First-principles data

When rhombohedral GeTe (biaxial ε∥ = +1.2%, (0001) plane) is calculated with DFT (PBEsol), the K0 is 42 GPa. When unstrained GeTe (R3m) is measured, the bulk modulus is 36.7 GPa (resonant ultrasound spectroscopy at room temperature).